YNbS₄ in No. 13, on the lattice of LaNbS4; sX-LDA; calculated smallest direct gap: 1.461 eV
Li₄AuBr₅ in No. 160; B3PW91; calculated smallest direct gap: 2.915 eV
hexagonal BaBr₂, -1.5% uniaxial strain along [1-100]; HSE06; calculated smallest direct gap: 5.016 eV
Ge₂As₂S₅ in No. 164; DD-r2SCANH; calculated smallest direct gap: 0.777 eV
Cs₂ScAlTe₄ in No. 5, +3% biaxial strain in the (001) plane, other dimensions held; HSE06; calculated smallest direct gap: 2.900 eV
Sn₄TiS₄Se₆ in No. 156, at 2 GPa; MGGAC; calculated smallest direct gap: 0.778 eV
CsKRb₂Mg₄P₄ in No. 107; GW (G0W0 from r2SCAN); calculated smallest direct gap: 2.733 eV
SnS₂ in No. 14; HSE06+D3(BJ); calculated smallest direct gap: 2.670 eV; vs expt.: SnS2 (P-3m1): smallest direct gap 2.88 eV (optical measurement)
InSbO3 in R3m; LDA; calculated smallest direct gap: 3.661 eV
AlGaSe₅ in No. 82, at 2 GPa; MS0; calculated smallest direct gap: 2.165 eV
In₄Al₃PAs₆ in No. 160; GGA-PBEsol; calculated smallest direct gap: 0.387 eV
MgHgZn₂Te₄ in No. 156; HSE06; calculated smallest direct gap: 1.352 eV; hole mass (harmonic mean over directions): 0.257 m_e
CaB₂S₄ in No. 66; LDA; calculated smallest direct gap: 2.022 eV
AgIrS₂ in No. 160; HSE06; calculated smallest direct gap: 1.450 eV
GaN in No. 136; HSE06; calculated smallest direct gap: 3.233 eV; vs expt.: GaN (hexagonal, P63mc): band gap 3.4 eV
Mg2SeTe in I-42d, +1.5% biaxial strain in the (100) plane, other dimensions held; HSE03; calculated smallest direct gap: 2.897 eV